Computed values

At the MACE-MPA-0 (machine-learned potential) level, MgHg3S4 [Pm] shows a bulk modulus of 49 GPa.

According to PBE+D3(BJ), MoSSe [P3m1] ((0001) biaxial strain, ε = +1.5%) has a volume of 18.9 Å³/atom.

According to r²SCAN, BaSrTi2O6 [P4/mmm] ((001) biaxial strain, ε = -1.5%) has a mean electron effective mass of 0.59 m_e.

At the GGA-PBE level, MoNbAg2Al4 [Pmm2] shows a density of states within about 0.2 eV of the Fermi level of 0.603 states/eV per atom.

According to r²SCAN, tetragonal PbVO3 ((110) biaxial strain, ε = +0.8%) has a volume of 13.9 Å³/atom. Measurements on unstrained PbVO3 (P4mm) find a volume of 13.49 Å³/atom (293 K, diffraction).

At the MACE-MPA-0 (machine-learned potential) level, CaS2 [I4/mmm] shows an elastic constant C11 of 97.71 GPa, an elastic constant C12 of 42.97 GPa, an elastic constant C13 of -3.27 GPa, an elastic constant C33 of 35.05 GPa and an elastic constant C44 of -5.90 GPa.

According to r²SCAN, Pb3SSe2 [C2/m] (ε_biax = +3.6% in the (001) plane, all other strains zero) has an energy relative to the unstrained cell of 25.28 meV/atom and a mean in-plane stress, positive in tension of 3.667 GPa.

According to CHGNet 0.3.0+D3(BJ) (machine-learned potential), W4S3Se5 [Cm] ((100) biaxial strain, ε = +1.5%) has an energy relative to the unstrained cell of 5.852 meV/atom and a mean in-plane stress, positive in tension of 3.478 GPa.